{"compound": "Ag3BO3-II", "method": "r2SCAN", "density [g/cm³]": 6.25, "energy above competing phases [meV/atom]": 38, "cohesive energy [eV/atom]": 4.32}
{"compound": "KMoCl4", "space_group": "P-1", "method": "r2SCAN+rVV10", "formation energy [eV/atom]": -1.62}
{"compound": "As1 Rb1 Sn1", "space_group": "P63mc, hexagonal", "method": "optB86b-vdW", "net magnetic moment [μB/atom]": 0.00}
{"compound": "Ca1 O3 Rh1", "space_group": "Cmcm, orthorhombic", "method": "r2SCANh", "volume [Å³/atom]": 11.0}
{"compound": "orthorhombic LiMgN", "method": "HSE06", "calculated band gap [eV]": 3.48, "observed": "LiMgN (alloy, Fm-3m): band gap 3.3 eV"}
{"compound": "Au1 Cs4 Sn3 Tl1", "space_group": "Cc, monoclinic", "method": "r2SCAN", "calculated band gap [eV]": 0.65}
{"compound": "C1 Cs1 N4 O2", "space_group": "P-1, triclinic", "method": "HSE06", "calculated band gap [eV]": 2.68}
{"compound": "LiNiRuF6", "space_group": "P312", "method": "r2SCAN+rVV10", "density [g/cm³]": 4.94, "energy above competing phases [meV/atom]": 26, "cohesive energy [eV/atom]": 4.37}